## LaCr2BO6 (R32)
MACE-MPA-0 (machine-learned potential) results
remark: not the ground state; without LO-TO splitting
top zone-centre optical mode: 974 cm⁻¹

## monoclinic Hf5P5O2 (C2/m, No. 12)
SevenNet-0 (machine-learned potential) results
remark: doubtful: it relaxed to a cell whose proportions differ from the given one's by over 8%; without LO-TO splitting
top zone-centre optical mode: 414 cm⁻¹

## tetragonal MnLaYO4 (I4mm, No. 107)
SevenNet-0 (machine-learned potential) results
remark: doubtful: it relaxed to a cell whose proportions differ from the given one's by over 8%; without LO-TO splitting
top zone-centre optical mode: 645 cm⁻¹

## ZrSiO4 (Cmmm), at 3 GPa
MACE-MPA-0 (machine-learned potential) results
remark: without LO-TO splitting
top zone-centre optical mode: 819 cm⁻¹
measured: ZrSiO4 (zircon, tetragonal, I41/amd) at ambient pressure: highest zone-centre phonon 1008 cm⁻¹ (Raman spectroscopy)